Q: What does AFQMC give for zinc-blende ZnS (F-43m)?
A: The volume per atom is 19.6 A^3/atom.
Experimentally, ZnS (F-43m) has a volume of 19.09 Å³/atom (diffraction).

Task: estimate the PBEsol+D3(BJ) result for ordered Mg$_{0.25}$Hg$_{0.5}$Zn$_{0.25}$S (R3m).
Answer: ΔE$_{f}$ -0.74 eV atom⁻¹

Task: estimate the SG4 result for CaCu$_{2}$GaGe (I4mm).
Answer: ΔE$_{f}$ -0.37 eV atom⁻¹

Q: What does HSE give for Pt$_{2}$Al$_{3}$ (P-3m1)?
A: The mean density of states in a window of roughly ±0.2 eV centred on E$_{F}$ is 0.158 states/eV per atom.

Task: estimate the r²SCAN result for Hf2ZrTiN4 (P3m1).
Answer: lattice parameter a 3.107 Å, c 10.74 Å, crystal density 10.21 g/cm^3 and mean nearest-neighbor separation 2.228 Å

Q: What does HSE give for SrGeF6 (R-3m)?
A: The ΔE$_{f}$ is -3.19 eV atom⁻¹.

Task: estimate the HSE result for Cu$_{2}$MgSiSeTe$_{3}$ (Cm).
Answer: volume per atom 26.5 A^3/atom

Task: estimate the r²SCAN result for ordered Sc$_{0.5}$In$_{0.25}$Al$_{0.25}$N (Cmmm) (-2% biaxial strain parallel to (100)).
Answer: calculated E$_{g}$^dir 1.189 eV